Computed values

## KClO3 [R3m]
an optimally tuned hybrid results
theoretical band gap: 9.99 eV
measured: KClO3 (P21/m): band gap = 8.0 eV (reflection and photoemission yield spectra)

## LuNiGa2 [Cmcm]
r²SCAN results
highest vibration at Γ, without the longitudinal shift: 237 cm⁻¹
lowest optical vibration: 88 cm⁻¹
frequency of Lu in step with its own copies: 107 cm⁻¹

## ThBC [C2/m, #12]
PBEsol results
logarithmic mean energy of the phonons that couple: 26.7 meV
London penetration depth without defects: 60 nm
coherence length without defects: 96 nm
spread of the superconducting gap over the Fermi surface: 35 %
product of λ and the phonons' mean square energy: 1186 meV²

## NaCdAs [Pnma]
HSE06+D3 results
magnetic moment: 0.00 μB/atom